{"compound": "CaIr2O5", "space_group": "P-1", "method": "r²SCAN", "maximum local moment m_max [μ_B]": 0.42, "magnetisation μ_0M [T]": 0.00, "lowest energy among non-FM spin configurations, referenced to FM [meV per magnetic atom]": -11.3}
{"compound": "Fe3Ge", "space_group": "I4/mmm", "experiment": "Fe3Ge (Ni3Sn type, P63/mmc): saturation moment per atom 1.43 μB; Fe3Ge (Pm-3m): ordered moment 2.2 μB (for Fe, by magnetisation measurements)", "method": "r²SCAN", "maximum local moment m_max [μ_B]": 2.70, "magnetisation μ_0M [T]": 1.84, "absolute spin polarisation at the Fermi level [%]": 37, "lowest energy among non-FM spin configurations, referenced to FM [meV per magnetic atom]": 122}